compound	symmetry	system	functional	remark	result	measured
GeAlAsSe	#123	As<sub>Se</sub> (q = 0) center, 32-atom supercell	PBE	-	density of states within about 0.4 eV of the Fermi level 0.248 states/eV per atom	-
NbMoS<sub>3</sub>Se	#156	-	rev-vdW-DF2	-	density of states within about 0.4 eV of the Fermi level 0.382 states/eV per atom	-
Li2RuSb2	Cmcm	Sn substituting for Sb, 25% Sn	PBEsol	-	density of states within about 0.4 eV of the Fermi level 0.565 states/eV per atom	-
TiNbCN	#119	V<sub>N</sub> (q = 0) center (next to 2 Nb and 4 Ti), 32-atom supercell	PBE	-	density of states within about 0.4 eV of the Fermi level 0.358 states/eV per atom	-
ε-AuSn<sub>2</sub>	-	Sb<sub>Sn</sub> center (site 1 of 2), 1 in every 16 substituted	PBE	doubtful: the average over energy may be far from the value at the Fermi level itself, and can even change the other way	density of states within about 0.4 eV of the Fermi level 0.332 states/eV per atom	-
Cs<sub>2</sub>HgGeCl<sub>6</sub>	#38	V<sub>Cl</sub> (q = 0) center (next to 1 Ge and 1 Hg), 30-atom supercell	PBEsol	-	density of states within about 0.4 eV of the Fermi level 0.057 states/eV per atom	-
Nb<sub>3</sub>CN<sub>2</sub>	#38	vanadium atom occupying a Nb lattice site (next to 6 N), 6.67% V doping	r2SCAN	doubtful: the average over energy may be far from the value at the Fermi level itself, and can even change the other way	density of states within about 0.4 eV of the Fermi level 0.409 states/eV per atom	-
1T-PtSe2	P-3m1	under +1.5% of biaxial strain in the (0001) plane	LDA	-	density of states within about 0.4 eV of the Fermi level 0.280 states/eV per atom	-
Zr<sub>4</sub>WC<sub>5</sub>	#166	-	r2SCAN	-	density of states within about 0.4 eV of the Fermi level 0.215 states/eV per atom	-
TiVSi<sub>4</sub>	#38	Mn<sub>V</sub> center, 1 in every 6 substituted	r2SCAN	-	density of states within about 0.4 eV of the Fermi level 0.394 states/eV per atom; spin polarisation near the Fermi level 4.81 %; net spin moment of the cell 3.514 μB; largest spin moment on one atom 2.632 μB	-
SnC	P3m1	N substituting for C (site 1 of 3), 16.7% N	PBEsol	-	density of states within about 0.4 eV of the Fermi level 0.224 states/eV per atom	-
TaW<sub>2</sub>N<sub>3</sub>	#38	C<sub>N</sub> center (next to 6 W), 16.7% C-doped, biaxial ε<sub>∥</sub> = -1.5% in (100) (parent hex. {0001})	PW91	-	density of states within about 0.4 eV of the Fermi level 0.341 states/eV per atom	-
CuZnSe<sub>2</sub>	#160	P<sub>Se</sub> center (next to 3 Cu and 1 Zn), 25% P doping	PBE	-	density of states within about 0.4 eV of the Fermi level 0.528 states/eV per atom	-
Mo	#229	-	PBEsol	-	density of states within about 0.4 eV of the Fermi level 0.636 states/eV per atom; Drude plasma energy (mean over directions) 8.812 eV; resistivity times mean free path, ρλ (mean over directions) 5.891 10⁻¹⁶ Ω m²	plasma energy = 7.2 eV (295 K, Drude fit); Mo (Im-3m): product of resistivity and mean free path = 6.2 10⁻¹⁶ Ω m² (film, 295 K, by Fuchs' model, Fuchs-Sondheimer fit of resistivity against thickness)
Fe<sub>8</sub>Co<sub>4</sub>NiPd<sub>3</sub>	#25	-	optB88-vdW	-	density of states within about 0.4 eV of the Fermi level 1.089 states/eV per atom; spin polarisation near the Fermi level -38.16 %; largest spin moment on one atom 2.752 μB	-
Ti<sub>4</sub>Ge<sub>2</sub>Ni<sub>5</sub>Si	#5	-	optB88-vdW	-	density of states within about 0.4 eV of the Fermi level 0.823 states/eV per atom	-
PdNb<sub>2</sub>Se<sub>6</sub>	-	free-standing 2D crystal	PW91	-	density of states within about 0.4 eV of the Fermi level 0.225 states/eV per atom	-
ordered Ta<sub>0.5</sub>Nb<sub>0.5</sub>S<sub>2</sub>	#194	V<sub>S</sub> (q = 0) center (next to 3 Ta), 36-atom supercell	PBE+D3(BJ)	-	density of states within about 0.4 eV of the Fermi level 0.503 states/eV per atom	-
LaCu<sub>2</sub>Si<sub>2</sub>	#139	Pd<sub>Cu</sub> center, 25% Pd doping	r2SCAN	doubtful: the k-mesh, or the interpolation on it, may be too coarse	density of states within about 0.4 eV of the Fermi level 0.333 states/eV per atom	-
TiHfCN	#160	Ta<sub>Hf</sub> center, 1 in every 7 substituted	TPSS	-	density of states within about 0.4 eV of the Fermi level 0.300 states/eV per atom	-
SrAg<sub>2</sub>Au<sub>3</sub>	#65	-	revPBE	-	density of states within about 0.4 eV of the Fermi level 0.359 states/eV per atom	-
RhO<sub>2</sub>	#136	-	LDA (VWN)	-	density of states within about 0.4 eV of the Fermi level 0.571 states/eV per atom	-
Sr<sub>2</sub>HgBi<sub>2</sub>	#72	-	PBEsol	-	density of states within about 0.4 eV of the Fermi level 0.233 states/eV per atom	-
TaMoSSe<sub>3</sub>	#156	V<sub>Ta</sub> (q = 0) center, 24-atom supercell	rev-vdW-DF2	-	density of states within about 0.4 eV of the Fermi level 0.245 states/eV per atom	-
fcc Cu	-	-	PBE	-	density of states within about 0.4 eV of the Fermi level 0.326 states/eV per atom	-
Zr<sub>2</sub>CS MAX phase	#194	Hf<sub>Zr</sub> center, 25% Hf doping	LAK	-	density of states within about 0.4 eV of the Fermi level 0.232 states/eV per atom	-
Be<sub>4</sub>TiV	#216	-	r2SCAN	-	density of states within about 0.4 eV of the Fermi level 0.367 states/eV per atom; spin polarisation near the Fermi level -49.22 %; largest spin moment on one atom 1.739 μB	-
InSbTe3	P-1	-	r2SCAN	-	density of states within about 0.4 eV of the Fermi level 0.350 states/eV per atom	-
SrGa<sub>2</sub>	#191	-	BLYP	-	density of states within about 0.4 eV of the Fermi level 0.431 states/eV per atom	-
NaLi<sub>5</sub>ZnGa<sub>2</sub>	#8	-	AM05	-	density of states within about 0.4 eV of the Fermi level 0.374 states/eV per atom	-
AuCuIn<sub>4</sub>	#97	-	PBE	-	density of states within about 0.4 eV of the Fermi level 0.354 states/eV per atom	-
SnGeSi	#156	Si<sub>Sn</sub> (q = 0) center (next to 1 Ge and 3 Si), 24-atom supercell	optB88-vdW	doubtful	density of states within about 0.4 eV of the Fermi level 0.051 states/eV per atom	-